Al$_{3}$Ga$_{4}$P$_{7}$ (space group R3m) by PET-OMAD-S (machine-learned potential) => atomic volume 20.3 Å^3/atom
ZnSnSb2 (space group I-42d), +1.2% biaxial strain in the (001) plane by optPBE-vdW => atomic volume 33.6 Å^3/atom
Heusler InPd$_{2}$Sc by r2SCAN => atomic volume 17.4 Å^3/atom
AlB2-type scandium diboride by TM => atomic volume 9.9 Å^3/atom; vs observed: volume 10.08 Å³/atom (diffraction)